Computed values

Q: What does r2SCAN meta-GGA give for Ag2 Cd1 Ge1 S3 Se1 in Cm?
A: The V/N is 23.8 A^3/atom.

Q: What does HSEsol give for Ag1 Ru1 Sn1 Zn1 in F-43m (remark: doubtful: differences from other cells or methods may come from unequal k-meshes, smearings or other settings; without LO-TO splitting)?
A: The maximum zone-center phonon frequency (no LO-TO splitting) is 176 1/cm.

Task: estimate the r2SCAN meta-GGA result for Mg2 S1 Se2 Zn1 in P3m1 (remark: without LO-TO splitting).
Answer: maximum zone-center phonon frequency (no LO-TO splitting) 381 1/cm

Task: estimate the DFT (PBEsol) result for zinc-blende BP in F-43m (under uniaxial strain of -2% in the [110] direction).
Answer: lowest optical phonon frequency at Γ (imaginary shown as negative) 812.1 1/cm, average high-frequency dielectric constant 9.346 and long-wavelength index of refraction (isotropic average) 3.057
As measured, unstrained BP (F-43m) has a refractive index of 3. As measured, unstrained BP (zinc-blende, F-43m) has an electronic permittivity of 8.2.

Task: estimate the PET-MAD-S 1.6 (machine-learned potential) result for Mo1 N2 Ta1 in Pmn21.
Answer: K0 252 GPa

Task: estimate the HSE06+D3(BJ) result for Ga1 In1 S1 Te1 in P-3m1 (biaxial ε∥ = -1%, (0001) plane).
Answer: calculated Eg^dir 0.419 eV, E(ε) − E(0) 1.561 meV/atom and average of the two in-plane principal stresses (tension taken as positive) -0.959 GPa

Q: What does SOGGA give for Ag1 Ga1 Ru1 in Pmmm?
A: The electronic DOS in a window of about ±0.2 eV centered on the Fermi energy is 0.558 states/eV per atom, the isotropic shear modulus μ (Hill approximation) is 50.67 GPa, the E_VRH is 135.2 GPa, the Drude ħω_p (rms average over x, y and z) is 5.709 eV, the ρ0λ averaged over transport directions is 10.76 10⁻¹⁶ Ω m² and the Poisson's ratio from the Hill-averaged bulk and shear moduli is 0.335.

Q: What does MS0 give for Rh1 Ti3 in Fm-3m (remark: not the ground state)?
A: The electronic DOS in a window of about ±0.2 eV centered on the Fermi energy is 0.591 states/eV per atom, the average Fermi velocity is 2.329 10⁵ m/s, the spin polarization near EF is -65.00 % and the largest on-site spin moment is 1.388 μ_B.

Q: What does GFN1-xTB (tight binding) give for TiNbSe4 in P2/m (-2% biaxial strain in the (001) plane) (remark: doubtful: the cell isn't fully relaxed)?
A: The calculated VBM–CBM gap is 0.00 eV.

Task: estimate the rev-vdW-DF2 result for Cl2 Pd1 S2 in C2/m.
Answer: V/N 20.7 A^3/atom

Q: What does WC give for K2 Te1 in P4/nmm?
A: The V/N is 40.6 A^3/atom.
Experiment gives K2 Te1 (Fm-3m) a volume of 45.15 Å³/atom (diffraction).

Task: estimate the DFT (PBEsol) result for Al4 As2 In1 Sb3 in Cm (under uniaxial strain of -1% in the [010] direction).
Answer: V/N 27.2 A^3/atom

Q: What does r2SCAN meta-GGA give for cubic CdSe in F-43m?
A: The cell parameter a is 6.138 Å, the crystallographic density Dx is 5.497 g cm⁻³, the mean NN distance is 2.658 Å, the min. Cd–1NN distance is 2.658 Å and the distance from cadmium to the furthest atom in its first coordination sphere is 2.658 Å.
In the lab, it shows a = 6.04 Å (zincblende) and a density of 5.674 g/cm³ (sphalerite).

Task: estimate the EAM (force field) result for Ag3 Al5 in Pmm2.
Answer: isotropic shear modulus μ (Hill approximation) 28.67 GPa, E_VRH 78.69 GPa, Poisson's ratio from the Hill-averaged bulk and shear moduli 0.372, longitudinal sound speed in the polycrystalline material 4.968 km s⁻¹, transverse wave speed cT in a polycrystalline solid 2.242 km s⁻¹ and Debye temperature (elastic) 294.6 K

Task: estimate the HISS result for Nb2NiSi2 in Immm.
Answer: calculated VBM–CBM gap 0.00 eV

Task: estimate the mTASK result for Hg1 Se1 Sn1 Te1 in Cm.
Answer: conduction-band effective mass 0.33 m_0